Bi3InSeTe5 (Cm); GFN1-xTB (tight binding) (remark: without LO-TO splitting); highest optical phonon frequency at Γ: 194 cm^-1
cubic strontium hafnate (Pm-3m); SevenNet-0 (machine-learned potential); lowest q = 0 optical phonon frequency ν_opt (minus sign if imaginary): -29.06 cm^-1
Zn2LaTaN4 (I-4m2); PET-OMat-S (machine-learned potential) (remark: without LO-TO splitting); highest optical phonon frequency at Γ: 623 cm^-1
GaSb (gallium antimonide); PBE+D3; bulk modulus K: 48 GPa; vs measured: bulk modulus 56.9 GPa (zincblende, elastic constants)
Sc3TiN4 (Pm-3m); PET-MAD-S 1.6 (machine-learned potential); volume: 11 Å³/atom
NiAs-type MoN (P63/mmc); GGA-PBE; volume: 10 Å³/atom; vs measured: MoN (P63mc): volume 10.01 Å³/atom (diffraction)
CuCaP (P-62m); GGA-PBEsol; volume: 17 Å³/atom
Ag2IBr (Imm2); GGA-PBE; density: 6.478 g cm⁻³; average nearest-neighbor distance ⟨d_NN⟩: 2.932 Å; length of lattice vector a: 6.014 Å; b-axis lattice constant: 6.033 Å; lattice parameter c: 23.88 Å
CSi3 (C2); r2SCAN+rVV10; density of states N(E) averaged over approximately E_F ± 0.2 eV: 0.239 states/eV per atom
rutile hafnium oxide (P42/mnm), +3% axial strain in the [110] direction; GGA-PBE; calculated minimum direct band gap: 3.938 eV; vs measured: unstrained HfO2 (monoclinic, P21/c): smallest direct gap 5.61 eV (powder, 300 K, diffuse reflectance)
Ru3IrO8 (C2/m), +1.5% biaxial strain in the (001) plane; GFN1-xTB (tight binding); E_strain: 3.479 meV/atom; average in-plane stress (tensile positive): 3.426 GPa
SiO2 (silica) (C2), biaxially strained by -2% in the (001) plane; GGA-PBE; E_strain: 5.427 meV/atom; average in-plane stress (tensile positive): -2.287 GPa
MnFeCu3Ni3 (P-4m2); GGA-PBEsol; density of states N(E) averaged over approximately E_F ± 0.2 eV: 0.965 states/eV per atom; spin polarization near the Fermi level: -62.19 %; largest local magnetic moment (spin contribution): 3.455 Bohr magnetons
GeS (germanium monosulfide), isolated sheet; HSE06; calculated energy gap: 1.8 eV
MgZnSn2O6 (R3), biaxially strained by +2.4% in the (0001) plane; GGA-PBEsol; strain along the (0001) plane normal: -1.875 %
ZnNiO2 (R-3m); GGA-PBEsol; calculated energy gap: 0.9 eV
PtPd5Si3 (Amm2); LDA; calculated energy gap: 0.0 eV
Lu2GaAlO6 (R3); PBE+D3; average electron effective mass: 0.38 m₀
NaMoO3 (Pm-3m); GGA-PBE (remark: doubtful); density of states N(E) averaged over approximately E_F ± 0.2 eV: 0.207 states/eV per atom
hexagonal lanthanum oxide, [1-100]–[11-20] shear strain: +4.5%; GGA-PBEsol; lowest q = 0 optical phonon frequency ν_opt (minus sign if imaginary): 103.3 cm^-1
AlGe2TaO6 (Fm-3m), at 4 GPa; LDA; length of lattice vector a: 7.539 Å; density: 6.962 g cm⁻³; average nearest-neighbor distance ⟨d_NN⟩: 2.012 Å; shortest Ge nearest-neighbour distance: 2.666 Å; largest Ge–ligand distance in the first coordination shell: 2.666 Å; relative change in volume ΔV/V_0: -1.801 %
B2 WMo (Pm-3m); PBE+rVV10L; volume: 16 Å³/atom
SrScB4C4 (P4/m); GGA-PBEsol; E_f: -0.3 eV atom⁻¹
Cu2O (R-3m), +2.4% uniaxial strain along [1-100]; GGA-PBEsol; average transverse strain: -1.291 %
SnGeSi2O8 (Pmmm); rigid-ion Morse (force field); lowest q = 0 optical phonon frequency ν_opt (minus sign if imaginary): -152.6 cm^-1
rhombohedral antimony triiodide (R-3), biaxially strained by +1% in the (0001) plane; HSE06@PBE; calculated energy gap: 2.6 eV; vs measured: unstrained SbI3 (R-3): band gap 2.2 eV
gamma-magnesium orthogermanate, biaxially strained by +1% in the (110) plane; GGA-PBEsol (remark: doubtful); hole effective mass (harmonic mean over directions): 0.979 m₀
Ag12Sn3Sb (Pmm2), uniaxial ε_[001] = +1.6%, ε_⊥ = 0; GGA-PBEsol; calculated energy gap: 0.0 eV
NbTiN2 (R3m); PET-OMAD-S (machine-learned potential); lowest q = 0 optical phonon frequency ν_opt (minus sign if imaginary): 118.3 cm^-1
Al3P2Sb (P3m1), lattice fixed to that of Ga3P2Sb; PBE+D3; calculated minimum direct band gap: 0.741 eV
Y2AlSi2 (Immm), biaxially strained by +0.75% in the (001) plane; PET-OMat-S (machine-learned potential); E_strain: 1.161 meV/atom; average in-plane stress (tensile positive): 1.245 GPa
CsTiBr3 (P63/mmc); GGA-PBEsol; length of lattice vector a: 7.691 Å; lattice parameter c: 5.847 Å; density: 4.663 g cm⁻³; average nearest-neighbor distance ⟨d_NN⟩: 2.845 Å; shortest Br nearest-neighbour distance: 2.633 Å; largest Br–ligand distance in the first coordination shell: 2.633 Å; vs measured: a = 7.656, c = 6.357 Å (diffraction)